DFT (PBE) predicts that GeTi2O6 (space group C2, #5) has a V/N of 18.1 Å^3/atom.

r2SCAN+D3(BJ) gives Se (space group P3121) (-3% biaxial strain in the (0001) plane) (remark: doubtful: it relaxed to a cell whose proportions differ from the given one's by over 8%) a V/N of 25.4 Å^3/atom. Measurements on unstrained Se (P3121) find a volume of 27.26 Å³/atom (diffraction).

MACE-MPA-0 (machine-learned potential) predicts that GeSi2N4 (space group I-42d, #122) has a V/N of 10.4 Å^3/atom.

DFT (PBEsol) predicts that PtSi5C5Sn (space group P3m1, #156) has a V/N of 12.3 Å^3/atom.

r2SCAN meta-GGA predicts that FeS (space group I-4m2) (remark: doubtful: it relaxed to a cell whose proportions differ from the given one's by over 8%) has a V/N of 18.9 Å^3/atom. In experiments on FeS (P-62c), the volume is 15.08 Å³/atom (294 K, diffraction).

r2SCAN meta-GGA gives Mo2Ti4CN (space group P-3m1, #164) a V/N of 13.3 Å^3/atom.

DFT (PBE) gives NiRuGeSi (space group P2_1, #4) (+0.5% uniaxial strain along [010]) a V/N of 13.2 Å^3/atom.

SevenNet-l3i5 (machine-learned potential) predicts that Pd2Au3Ag (space group C2/m) (+1% biaxial strain in the (001) plane) has a V/N of 17.3 Å^3/atom.

SevenNet-l3i5 (machine-learned potential) predicts that In4Ga3As7 (space group R3m) (R3m order with 29% unlike pairs) has a V/N of 27.1 Å^3/atom.

DFT (PBE) predicts that GaScYN3 (space group P3m1, #156) (-1.5% biaxial strain in the (0001) plane) has a V/N of 11.7 Å^3/atom.

DFT (PBE) predicts that SnCuAg2 (space group Pmn2_1, #31) (at 8 GPa) has a V/N of 16.8 Å^3/atom.

DFT (PBEsol) gives NiAuO2 (space group P6_3/mmc, #194) (+1.5% uniaxial strain along [1-100]) a V/N of 11.2 Å^3/atom.